| crystal | space group | system | method | remark | result | lab value |
|---|---|---|---|---|---|---|
| FeCd3Se4 | P-42m | - | MACE-MPA-0 (machine-learned potential) | - | volume 28.2 A^3/atom | - |
| half-Heusler LiZnP | - | under 12 GPa | PET-MAD-S 1.6 (machine-learned potential) | - | volume 13.5 A^3/atom | LiZnP (F-43m) at ambient pressure: volume 16.08 Å³/atom (diffraction) |
| Ga$_3$AlPSb$_3$ | No. 8 | biaxial ε$_∥$ = +1%, (010) plane | PBEsol | without LO-TO splitting | highest-frequency Γ mode without LO–TO splitting 374 cm^-1 | - |
| RhCu5 | P4/mmm | - | PBEsol | - | volumetric mass density 9.889 g/cc; average nearest-neighbor distance 2.517 Å; lattice constant a 2.584 Å; cell parameter along the c axis 10.58 Å; ⟨d$_{NN}$⟩ (Rh site, 12-fold coordination) 2.601 Å | - |